DFT results

formula; symmetry; functional; volume per atom [Å³ per atom]; experiment
intermetallic Ni₂HfGa; No. 225; DFT-r2SCAN; 14; volume = 13.81 Å³/atom (diffraction)